Computed values

[HSE] Zr3GeO8 [I-42m, #121], +0.75% shear strain between [001] and [110]: theoretical smallest direct gap = 5.924 eV
[HSE] Al4P3As [P-4m2, #115], +2% biaxial strain in the (001) plane, other dimensions held: theoretical smallest direct gap = 2.184 eV, strain-induced change in total energy = 9.814 meV atom⁻¹, mean in-plane normal stress in the tension-positive convention = 3.643 GPa
[WC] Cs2LiBiBr6 [Fm-3m, #225]: theoretical smallest direct gap = 3.059 eV
[HSE] Na3HF2 [P-3m1, #164]: theoretical smallest direct gap = 6.455 eV
[rVV10] ClF [P21/c], at 1.5 GPa: theoretical smallest direct gap = 1.621 eV
[GGA-PBEsol] SrV2PdO8 [P-3, #147]: theoretical smallest direct gap = 1.962 eV
[vdW-DF-cx] BaCd2P2 [P-3m1, #164]: theoretical smallest direct gap = 0.850 eV [observed: band gap = 1.46 eV (powder, photoluminescence)]
[HSE] triclinic CaGe2O5, -2% biaxial strain in the (100) plane: theoretical smallest direct gap = 4.976 eV, mean in-plane normal stress in the tension-positive convention = -6.294 GPa